DFT results

formula & space group & case & lab value & method & theoretical energy gap [eV] \\
\hline
(11-20)-oriented 3R-AgInO2 surface & - & 4.9 Å thick & AgInO2 (R-3m): optical gap = 2.1 eV (from a Tauc plot, at an unstated temperature, by diffuse reflectance, on a powder) & HSEsol & 1.8 \\
(010)-oriented Al2Se3 surface & Cc & 10.0 Å thick & bulk Al2Se3 (Cc): band gap = 3.1 eV & DFT-PBEsol & 1.7 \\
(111)-oriented cubic SrF2 surface & - & 16.9 Å thick & - & HSE06@PBE & 8.4 \\
Al2InGa3P6 & Cm & - & - & DFT-HSE06 & 1.2 \\
monoclinic GaAlO3 & C2/m & (100) surface, 5.9 Å film & GaAlO3 (alloy, R-3c): band gap = 6.45 eV (film, XPS energy-loss onset) & HSE06@PBE & 5.0 \\
beta-InSe & - & 2D form, 1-layer-thick film & InSe (P63/mmc): band gap = 1.34 eV (as the energy of the lowest free exciton, at 17 K, by optical absorption, on a single crystal) & HSEsol & 2.4 \\
InCu3O2 & R-3m & (0001) surface, 13.0 Å film & - & DFT-PBEsol & 0.3 \\
(111)-oriented Rh surface & Fm-3m & 6.6 Å thick & bulk Rh (Fm-3m): band gap = 0 eV (a metal, no gap) & WC & 0.0 \\
WS2 & P63/mmc & - & band gap = 1.4 eV (layered van der Waals crystal, 300 K, ionic liquid-gated ambipolar transistor transfer curves) & PBE0@PBE & 2.0 \\
cubic BaSnO3 & Pm-3m & - & band gap = 3.1 eV (perovskite) & DFT-r2SCAN & 1.2 \\
(11-20)-oriented NbMoN2 surface & P-6m2 & 7.4 Å thick & - & AM05 & 0.0 \\
zinc-blende Si0.5Ge0.5 & - & - & Si0.5Ge0.5 (alloy, amorphous): optical gap = 1.43 eV (film, hydrogenated a-Si,Ge:H, about 50 at.% Ge, magnetron sputtered, Tauc plot) & WC & 0.5 \\